Calculated properties

tantalum digermanide, slab model of the (0001) surface, thickness ≈ 9 Å, Si substituted for the outermost Ge / DFT-LDA / workfunction: 4.65 eV
Ta₄BC (I422, no. 97) / MACE-MPA-0 (machine-learned potential) / alloy formation enthalpy from the I4/mcm parent compounds Ta₂B and Ta₂C: 49.55 meV/atom
(0 0 1)-oriented ullmannite-type PdSbS surface, 6.3 Å thick / r2SCAN+rVV10 / electronic density of states near the Fermi level (within about 0.2 eV): 0.431 states/eV per atom
SnCSi6 (Pm) / DFT-LDA / compression modulus: 103 GPa
ordered Sn₀.₅Ge₀.₅O₂ (Cmmm, no. 65), Al replacing Ge (Al_Ge), sublattice concentration 1/4 / HSEsol / theoretical widest gap in the density of states around E_F: 2.042 eV / total spin magnetic moment of the cell: 0.990 Bohr magnetons / highest spin magnetic moment among all atomic sites: 0.144 Bohr magnetons
titanium orthosilicate (Cmmm, no. 65), F replacing O (F_O) (next to 1 Si and 2 Ti), doped with 25% fluorine / GGA-PBEsol (remark: doubtful) / total spin magnetic moment of the cell: 0.400 Bohr magnetons / highest spin magnetic moment among all atomic sites: 0.234 Bohr magnetons
(1 0 0)-oriented ordered TiGe₀.₅Si₁.₅ surface (C2, no. 5), 8.4 Å thick / GGA-PBEsol / ⟨d_NN⟩: 2.540 Å / slab thickness between the outermost nuclei: 6.479 Å / min. internuclear distance: 2.493 Å
Hf₄SeS₃Te₄, two-dimensional (2D) nanosheet / HSE (remark: doubtful) / VBM depth below vacuum: 4.90 eV
Fe2PtNi (C2/m) / PET-OMat-S (machine-learned potential) / compression modulus: 167 GPa
HfZr₃Pt₄Ge₄ (P-43m, no. 215) / GGA-PBE / hole eff. mass (directional harmonic avg.): 0.376 m_0
alpha-trilithium nitride / DFT-LDA / theoretical widest gap in the density of states around E_F: 1.119 eV / theoretical highest occupied to lowest unoccupied eigenvalue gap: 1.119 eV; vs lab value: band gap = 2.2 eV (300 K)
CsRb, (010) film, about 13 Å thick (on the ordered crystal's own axes) / GGA-PBEsol / workfunction: 2.18 eV
Pt3PdGe2Si2 (Pm), As substituting for Si (next to 1 Pd and 5 Pt), 25% As / SCAN / electronic density of states near the Fermi level (within about 0.4 eV): 0.283 states/eV per atom
CdHgZn3S5 (R3m), (11-20) surface, 5.9 Å film / GGA-PBEsol / VBM depth below vacuum: 5.90 eV
scandium orthoaluminate (R3, no. 146), Zr replacing Sc (Zr_Sc) (site 2 of 2), sublattice concentration 1/8 / r²SCAN / theoretical widest gap in the density of states around E_F: 4.776 eV / theoretical highest occupied to lowest unoccupied eigenvalue gap: 0.030 eV
(0001)-oriented Mn₃Pt surface (P6₃/mmc, no. 194), 4.0 Å thick / r²SCAN (remark: doubtful) / workfunction: 5.20 eV
gallium(III) antimonide, slab model of the (110) surface, ≈11-Å-thick layer / GGA-PBE / electron affinity χ: 4.07 eV
(0 0 1)-oriented alpha-PbO2-type tin(IV) oxide surface, 5.3 Å thick / LAK / VBM depth below vacuum: 7.65 eV; vs lab value: SnO2 (rutile, P42/mnm): ionisation energy = 8.5 eV
BaAgCuO₂ (C2/c, no. 15) / r²SCAN / Hill-averaged shear modulus G_H: 21.57 GPa / E_VRH: 58.62 GPa / isotropic Poisson ratio (VRH): 0.359 / speed of sound (longitudinal, polycrystalline): 3.889 km/s / shear sound speed (polycrystalline): 1.825 km/s / Debye temperature derived from elastic moduli: 235.7 K
PdTeSe (P3m1, no. 156), neutral Pd self-interstitial (Pdᵢ), 27-atom cell, chemical potentials of the pure elements / GGA-PBEsol / E_form: 0.54 eV
(11-20)-oriented VNbC₂ surface (P-6m2, no. 187), 4.4 Å thick / PET-OMat-S (machine-learned potential) / surface energy: 2.46 J/m^2
GaAlNAs (P3m1, no. 156), neutral vacancy on the As sublattice (V_As) (next to 3 Al and 1 Ga), cell size N_atoms = 32 / GGA-PBEsol / electronic density of states near the Fermi level (within about 0.4 eV): 0.138 states/eV per atom
InGa3N4 (Pc), C substituting for N (site 4 of 4), 12.5% C / GGA-PBE (remark: doubtful) / total spin magnetic moment of the cell: 0.454 Bohr magnetons / highest spin magnetic moment among all atomic sites: 0.105 Bohr magnetons
LiHg₂Bi (Fm-3m, no. 225), neutral vacancy on the Li sublattice (V_Li), 32-atom cell, chemical potentials of the pure elements / GGA-PBEsol / E_form: 1.12 eV